First-principles data

At the r²SCAN level, Hf5ScN6 (C2/m, monoclinic) shows a shear modulus of 174 GPa and a Young's modulus of 431 GPa.
At the r²SCAN level, Fe2Re3Si3 (21-30) (P63/mcm, hexagonal) shows a work function of 4.78 eV.
According to the study of doping limits (r2SCAN, against HSE06's band edges), LaOSe (Cmce, orthorhombic) has a p-type doping limit above the valence-band top of -0.78 eV.
At the HSE level, Nb2BaCs2O7 (Fmm2, orthorhombic) shows a computed band gap of 3.62 eV.
According to r2SCAN+rVV10, zinc metal (Zn) (Fm-3m, cubic) has a formation energy of 0.03 eV/atom.
At the r²SCAN level, Pt5GdSb (R-3, rhombohedral) shows a formation energy of -0.73 eV/atom.
According to r²SCAN, a neutral Ca-site vacancy in Pd6Ca3Sb5 (Pmmn, orthorhombic) has a change of the net moment by a vacancy of 0.00 μB.
At the r²SCAN level, TcMo4Ti3Cu24Se32 (I-42m, tetragonal) shows a volume of 22.1 Å³/atom.
According to r²SCAN, Rh2Ta9S6 (P-62m) has a magnetic moment of 0.00 μB/atom.
At the r2SCAN+rVV10 level, ScLi2NaBr6 (C2, monoclinic) shows a depth of the self-trapped hole's level of 2.21 eV, a hole self-trapping energy of 0.73 eV and a hole hopping barrier of 0.23 eV.
According to r²SCAN, AgBiO2 (P21/m) has an electronic permittivity by r2SCAN of 5.85.
At the r2SCAN+rVV10 level, PdCuTe4 (P2/m, monoclinic) shows an energy of the cheapest swap of two unlike atoms of -0.04 eV.
At the r2SCAN+U+rVV10 level, Mg2MnWO6 (R3) shows a magnetic moment of 0.00 μB/atom.
At the HSE06+D3 level, zirconium triselenide (ZrSe3) (P21/m, monoclinic) shows a formation energy of -1.26 eV/atom.
According to r2SCAN+D4, the (401) surface of As2TeS6 (C2/m) has a surface energy of 0.24 J/m2.
At the r²SCAN level, GaLaTe2 (Cmcm, orthorhombic) shows a volume of 33.4 Å³/atom.
At the r²SCAN level, Heusler SnCuRh2 shows a volume of 14.6 Å³/atom. When SnCuRh2 (Fm-3m) is measured, the volume is 14.51 Å³/atom (diffraction).
According to r²SCAN, the (010) facet of iron orthoniobate (FeNbO4) (C2/m, monoclinic) has a surface energy of 0.84 J/m2.
According to HSE06+D3, In(CH2N2)(CH3PO3N2)(CH5PO3N2)2(OH)·2H2O (P1) has a formation energy of -0.85 eV/atom.
At the HSE06+D3 level, MgLi2GeTe4 (I-4, tetragonal) shows a magnetic moment of 0.00 μB/atom.
At the r²SCAN level, HfTbN2 (R-3m, rhombohedral) shows a density of 11.69 g/cm³, an energy above competing phases of -25 meV/atom and a states at Fermi level of 0.21 per eV per atom.
At the r²SCAN level, Sc3GeC (210) (Pm-3m, cubic) shows a surface energy of 1.72 J/m2.
At the r²SCAN level, Al3IrZr2 (P63/mmc, hexagonal) shows a bulk modulus of 152 GPa.
At the r²SCAN level, Nb3Ta6Te2S3 (P21/m, monoclinic) shows a bulk modulus of 103 GPa.